PBEsol gives K4 Pb1 Se2 Sn1 Te2 in No. 6 a speed of sound (longitudinal, polycrystalline) of 2.453 km/s, a S-wave velocity of the polycrystalline material of 1.297 km/s and a Debye temperature from elastic constants of 127.1 K. When LaNbO4 (C2/c) is measured, the highest zone-centre phonon is 803 cm⁻¹ (at room temperature, by Raman spectroscopy, on a polycrystal). r2SCAN predicts that lanthanum niobate in No. 13 (remark: without LO-TO splitting) has a highest-frequency Γ mode without LO–TO splitting of 787 cm-1. HSEsol gives Au2AgSn in Pm a theoretical bandgap of 0.00 eV. PBEsol predicts that Ga2 Ni1 Rh3 in No. 164 has a formation energy per atom of -0.49 eV atom⁻¹. r2SCAN+D3(BJ) gives Cu2InAlTeSe3 in P1 (remark: doubtful: it includes the strain energy of another functional's geometry) a formation energy per atom of -0.55 eV atom⁻¹. PET-MAD-S 1.6 (machine-learned potential) predicts that ordered AlP₀.₄Sb₀.₆ in No. 119 has an atomic volume of 25.6 A^3/atom. r2SCAN+D4 gives Mg3 S1 Te2 in No. 9 (remark: doubtful) a directional harmonic mean hole mass ⟨1/mh*⟩⁻¹ of 0.742 m₀. r2SCAN gives Pt5 Rh1 in No. 65 (biaxially strained by +1.5% in the (010) plane) an atomic volume of 15.2 A^3/atom. optB88-vdW gives HfTi5Mo2Ga4 in C2/m a density of states N(E) averaged over approximately EF ± 0.4 eV of 0.624 states/eV per atom. PET-OMat-S (machine-learned potential) gives Al3 Cu1 Ir1 Ni1 Zr3 in No. 174 an isotropic shear modulus μ (Hill approximation) of 54.49 GPa, a VRH Young's modulus of 143.5 GPa, a C11 of 202.2 GPa, a C12 of 69.87 GPa, a C13 of 120.0 GPa and a C33 of 152.2 GPa. HSE06 predicts that Bi1 K2 Li4 Sb1 in No. 25 (-2.25% [001] uniaxial strain) has a theoretical Eg^dir of 1.135 eV, a ΔE vs. the undeformed cell of 0.575 meV per atom and a uniaxial tensile stress (negative in compression) of -0.298 GPa. r2SCAN predicts that Re1 V3 in No. 123 has a density of states N(E) averaged over approximately EF ± 0.2 eV of 0.833 states/eV per atom and a Fermi-surface average of vF of 4.817 10⁵ m/s. SCAN gives Ag2 Ga3 Ta1 in No. 99 (remark: doubtful) a density of states N(E) averaged over approximately EF ± 0.2 eV of 0.397 states/eV per atom. r2SCAN+D3(BJ) gives N9 Sb1 in No. 148 a frequency of the lowest Γ-point optical mode (negative values denote imaginary frequencies) of 63.54 cm-1. When Ca3SnO (Pm-3m) is measured, a = 4.834 Å (diffraction). r2SCAN predicts that cubic antiperovskite Ca₃SnO has a ρ_calc of 3.766 g/cm³, an avg. NN distance rNN of 2.613 Å, a lattice parameter a of 4.826 Å and an average distance from the Sn site to its 12 nearest neighbors of 3.413 Å. As measured, BaTi2O5 (C2) has a volume of 12.70 Å³/atom (293 K, diffraction). r2SCAN gives BaTi2O5 in C2 an atomic volume of 12.8 A^3/atom.